{"compound": "MgSn₅O₆", "system": "two-dimensional (2D) nanosheet", "method": "GGA-PBEsol", "remark": "doubtful", "ionization potential [eV]": 5.05}
{"compound": "FePd", "space_group": "R-3m", "system": "-2% biaxial strain in the (10-10) plane", "method": "PET-OMat-S (machine-learned potential)", "volume [Å³ per atom]": 13.6}
{"compound": "Fe", "space_group": "I4/mmm", "system": "+1.2% uniaxial strain along [001]", "expt.": "Fe (bct, I4/mmm): saturation moment per atom = 2.2 μB (40 K, 0.8 nm film on MgO(001), Au capped, polarised neutron reflection)", "method": "GGA-PBE", "net moment [μB per atom]": 0.00}
{"compound": "FeNiH₄", "space_group": "Cmmm", "method": "r²SCAN", "energy of formation [eV per atom]": 0.13}
{"compound": "WMoSe₃Te", "space_group": "P3m1", "system": "-1.5% uniaxial strain along [1-100]", "method": "PBE+D3(BJ)", "lattice constant a [Å]": 3.299, "lattice constant c [Å]": 13.01, "density [g/cm³]": 8.649, "mean distance to the nearest neighbour [Å]": 2.556, "shortest distance from W to its first shell of neighbours [Å]": 2.527, "longest distance from W to its first shell of neighbours [Å]": 2.712}
{"compound": "Rh₂Ni₃Al₁₀", "space_group": "P4/mmm", "system": "+4.5% biaxial strain in the (001) plane", "method": "GGA-PBEsol", "remark": "without LO-TO splitting", "top optical phonon [cm⁻¹]": 417}
{"compound": "MgGeO₃", "space_group": "R32", "system": "+0.8% biaxial strain in the (11-20) plane", "method": "mBJ", "remark": "doubtful", "hole mass (harmonic mean over directions) [m_e]": 3.266}
{"compound": "rock-salt RbBr", "system": "+3% biaxial strain in the (110) plane", "expt.": "unstrained RbBr (Fm-3m): volume = 40.65 Å³/atom (diffraction)", "method": "MACE-MPA-0+D3(BJ) (machine-learned potential)", "volume [Å³ per atom]": 41.8}
{"compound": "huntite-type LaFe₃B₄O₁₂", "system": "+1.5% biaxial strain in the (0001) plane", "method": "PBEsol+U", "remark": "not the ground state", "net moment [μB per atom]": 0.75}
{"compound": "Pb₂HfNbO₆", "space_group": "P4/mmm", "system": "-0.75% biaxial strain in the (001) plane", "method": "GGA-PBEsol", "strain normal to the (001) plane [%]": 0.485}
{"compound": "Pb5CdSe6", "space_group": "C2/m", "method": "SevenNet-0 (machine-learned potential)", "energy of formation [eV per atom]": -0.56}
{"compound": "Ga₅SbP₂As₄", "space_group": "R3", "system": "on the lattice of Ga5AlP2As4", "method": "GGA-PBEsol", "density of states within about 0.4 eV of the Fermi level [states/eV per atom]": 0.243}